Computed values

With DFT (PBE), we obtain for monoclinic Pb2SeTe (space group #6) (-3% biaxial strain parallel to (010)) (remark: doubtful: the gap is so narrow that the bands may be inverted) a mean electron mass of 0.18 electron masses.
With r2SCAN meta-GGA, we obtain for trigonal ScCu2InO4 (space group #164) a lattice constant a of 3.266 Å, a lattice constant c of 11.50 Å, a density of 5.483 g/cm³, a mean distance to the nearest neighbour of 1.911 Å, a shortest distance from Cu to its first shell of neighbours of 1.824 Å and a longest distance from Cu to its first shell of neighbours of 1.839 Å.
Calculations on monoclinic BaGdFe4O7 (space group #4) with PBE+U yield a largest spin moment on one atom of 6.840 μB.
Calculations on Cu3Au-type Nb3Si with DFT (PBE) (remark: doubtful: the k-mesh, or the interpolation on it, may be too coarse) yield a density of states within about 0.2 eV of the Fermi level of 0.947 states/eV per atom and a mean Fermi velocity of 3.044 10⁵ m/s.
With TPSS, we obtain for cubic perovskite lanthanum aluminum oxide (uniaxial [111] strain of -4.5%, laterally clamped) an energy relative to the unstrained cell of 32.97 meV/atom and a uniaxial stress, positive in tension of -22.06 GPa.
Calculations on orthorhombic GeSnSbCl (space group #38) with AM05 yield a volume of 25.1 Å³ per atom.
With r2SCAN+D3(BJ), we obtain for trigonal Ga2AlP3 (space group #156) an energy of formation of -0.59 eV per atom.
Calculations on trigonal BAlAs2 (space group #156) with DFT (PBE) yield an elastic constant C33 of 230.3 GPa, an elastic constant C44 of 46.50 GPa, a Poisson's ratio (Hill average) of 0.220, a Vickers hardness (empirical estimate) of 8.737 GPa, a longitudinal speed of sound in a polycrystal of 6.209 km/s and a transverse speed of sound in a polycrystal of 3.722 km/s.
With DFT-LDA, we obtain for orthorhombic PbNi2O3 (space group #65) (pressure: 4 GPa) a net moment of 0.08 μB per atom.
With r2SCAN meta-GGA, we obtain for B2 MnZn (space group #221) (+1.6% biaxial strain parallel to (001)) a net moment of 0.00 μB per atom.
With SCAN, we obtain for rhombohedral NaNbN2 (space group #166) (+3% (0001) biaxial strain, out-of-plane dimension fixed) a hole mass (harmonic mean over directions) of 0.306 m_e, an energy relative to the unstrained cell of 29.19 meV/atom and a mean in-plane stress, positive in tension of 12.93 GPa.
Calculations on L10 CoFe (space group P4/mmm) (at 7.5 GPa) with MEAM (force field) yield a volume of 11.3 Å³ per atom. Experimentally, CoFe (Pm-3m) at ambient pressure has a volume of 11.66 Å³/atom (diffraction).
With PET-OMat-S (machine-learned potential), we obtain for PtPdSi2 (space group P21) a lowest optical phonon at the zone centre (negative if imaginary) of 44.38 cm⁻¹.
With DFT (PBEsol), we obtain for orthorhombic tantalum(V) oxide (Ta2O5) (space group #65) (Cmmm symmetry prior to relaxation) a lattice constant a of 3.845 Å, a lattice constant b of 13.02 Å, a lattice constant c of 3.865 Å, a density of 7.585 g/cm³, a mean distance to the nearest neighbour of 1.936 Å and a shortest distance from Ta to another atom of 1.903 Å. Experimentally, Ta2O5 (β (orthorhombic)) has a density of 8.18 g/cm³ (296 K).
Calculations on rhombohedral HfZrN2 (space group #166) (-1.5% biaxial strain parallel to (0001)) with PET-OMAD-S (machine-learned potential) yield a volume of 11.4 Å³ per atom.
Calculations on trigonal In2GaN3 (space group #156) with r2SCAN meta-GGA yield a bulk modulus of 152 GPa.
With DFT (PBEsol), we obtain for alpha-cristobalite silicon dioxide (uniaxially strained by +2% along [001]) a density of 2.169 g/cm³, a mean distance to the nearest neighbour of 1.619 Å, a shortest distance from O to its first shell of neighbours of 1.619 Å, a longest distance from O to its first shell of neighbours of 1.620 Å and a mean transverse strain of 0.339 %. In experiments on unstrained SiO2 (cristobalite, P41212), the density is 2.26 g/cm³ (X-ray density, phase in fly ash sintered at 1200 C, X-ray diffraction).
With DFT (PBEsol), we obtain for anhydrite (calcium sulphate) (-3% biaxial strain parallel to (010)) a longest distance from S to its first shell of neighbours of 1.480 Å and a strain normal to the (010) plane of 1.690 %.
Calculations on orthorhombic ZrTaTi2Si4 (space group #47) with PET-MAD-S 1.6 (machine-learned potential) yield a volume of 15.7 Å³ per atom.
Calculations on cubic Sr7CaTi8O24 (space group #221) with DFT (PBE) yield a volume of 12.2 Å³ per atom.
With DFT (PBEsol), we obtain for wurtzite aluminium phosphide (space group #186) (in the unit cell of GaP) a theoretical band gap of 1.83 eV. Measurements on unstrained AlP (zincblende, F-43m) find a band gap of 2.52 eV (300 K, indirect).
Calculations on monoclinic Pd2Ni2AuIn5 (space group #6) (+2% biaxial strain parallel to (001)) with DFT (PBE) (remark: doubtful) yield a density of states within about 0.2 eV of the Fermi level of 0.415 states/eV per atom.
Calculations on orthorhombic MgSnO2 (space group #74) with DFT (PBEsol) yield a theoretical smallest direct gap of 1.741 eV.
Calculations on orthorhombic La3Co2Sn7 (space group #65) with DFT (PBE) yield a largest spin moment on one atom of 0.000 μB.
Calculations on Li3N (space group P6/mmm) with DFT (PBEsol) (remark: doubtful) yield a static permittivity of 11.1. In experiments on it, the static permittivity is 6 (along c, infrared reflectivity).
Calculations on hexagonal BaSnS3 (space group #194) with DFT (PBE) (remark: without LO-TO splitting) yield a top optical phonon of 329 cm⁻¹.
Calculations on hexagonal WMoSe4 (space group #187) (+0.8% biaxial strain parallel to (0001)) with PBE0@PBE yield a theoretical smallest direct gap of 2.554 eV. When unstrained WMoSe4 (alloy, P63/mmc) is measured, the smallest direct gap is 1.56 eV (optical absorption at room temperature).
With DFT-LDA, we obtain for Ba2Hf2N3Cl3 (space group P-4m2) (remark: doubtful: the gap is so narrow that the bands may be inverted) a mean electron mass of 0.46 electron masses.
Calculations on orthorhombic KAgPdBr4 (space group #47) with PET-OMAD-S (machine-learned potential) (remark: without LO-TO splitting) yield a top optical phonon of 263 cm⁻¹.
With DFT (PBEsol), we obtain for orthorhombic Ti4Si3Ge (space group #65) (under +1.2% shear between [010] and [001]) a density of states within about 0.2 eV of the Fermi level of 0.561 states/eV per atom, an energy relative to the unstrained cell of -0.034 meV/atom and a shear stress of -0.047 GPa.
Calculations on cubic nickel monoantimonide (NiSb) (space group #216) with r2SCAN meta-GGA yield a density of 6.638 g/cm³, a mean distance to the nearest neighbour of 2.447 Å, a lattice constant a of 5.652 Å and a shortest distance from Ni to another atom of 2.447 Å. Experiment gives NiSb (hexagonal, P63/mmc) a density of 8.23 g/cm³.
With PBE+U, we obtain for cubic Pr3AlC (space group #221) a density of states within about 0.2 eV of the Fermi level of 0.631 states/eV per atom, a spin polarisation near the Fermi level of 0.88 % and a largest spin moment on one atom of 1.942 μB.